Computed values

vanadium aluminum carbide MAX phase
functional: r2SCAN
ρ_a(300 K): 14 uOhm cm
electrical resistivity along the c axis at 300 K: 62 uOhm cm
experiment: resistivity 25 μΩ cm (300 K), resistivity 80 μΩ cm (polycrystal, 295 K, four-probe)

tetragonal AgPd5P [P4/mmm]
functional: r2SCAN
average linear thermal expansion coefficient at 300 K: 13.2 ppm/°C
average linear thermal expansion coefficient between 300 and 1000 K: 13.7 ppm/°C
α_L (full QHA, 300 K): 14.7 ppm/°C
electronic component α_e of the coefficient of thermal expansion: 0.1 ppm/°C
Gruneisen constant at 300 K: 2.46
thermal pressure slope α_V·K_T at 300 K: 6.4 MPa/K

tetragonal BaS3 (barium trisulfide) [P-421m]
functional: r2SCAN
remark: signs depend on the cell's orientation
frequency-doubling coefficient d14: -2.47 pm/V

LiDySe2 [R-3m]
functional: r2SCAN
per-axis rms displacement of Li atoms from equilibrium at 0 K: 0.120 Å
per-axis rms displacement of Dy atoms from equilibrium at 0 K: 0.036 Å
per-axis rms displacement of Se atoms from equilibrium at 0 K: 0.043 Å

orthorhombic Bi2MgBa2 [Cmc21]
functional: r²SCAN with spin–orbit coupling
remark: The undoped crystal's own electrons and holes change the coefficient by 10 μV/K or more up to 10¹⁸ per cm³ at 600 K and up to 10¹⁹ at 900 K, and the second set's often at heavier doping and lower temperature too. Those values, of which some even have their sign reversed, hang on the gap, and on giving electrons and holes the same relaxation time. r2SCAN usually makes a gap too narrow. HSE06 gives these bands a gap of 0.47 eV
intrinsic c-axis thermopower at 300 K: -498 μV K⁻¹
intrinsic c-axis thermopower at 600 K: -208 μV K⁻¹
intrinsic c-axis thermopower at 900 K: -120 μV K⁻¹

monoclinic GaIn2BiS6 [P21/m], holes
functional: r²SCAN with spin–orbit coupling
absolute Seebeck coefficient S(T = 300 K) at doping level N = 1e+18 cm⁻³: 666 μV K⁻¹
absolute Seebeck coefficient S(T = 300 K) at doping level N = 1e+19 cm⁻³: 468 μV K⁻¹
absolute Seebeck coefficient S(T = 300 K) at doping level N = 1e+20 cm⁻³: 272 μV K⁻¹
absolute Seebeck coefficient S(T = 300 K) at doping level N = 1e+21 cm⁻³: 85 μV K⁻¹

rhombohedral Al2Hf5C3 [R-3m]
functional: r2SCAN
mean Hf on-site force constant: 268 N/m
mean Al on-site force constant: 78 N/m
mean C on-site force constant: 245 N/m

trigonal Ta2Ni4O9 [P-3c1], at 600 K
functional: r²SCAN+U
lattice contribution to the thermal conductivity along a within one grain of size 100 nm: 3.0 W/m·K
b-axis lattice thermal conductivity of a single 100 nm grain: 3.0 W/m·K
c-axis lattice thermal conductivity of a single 100 nm grain: 2.5 W/m·K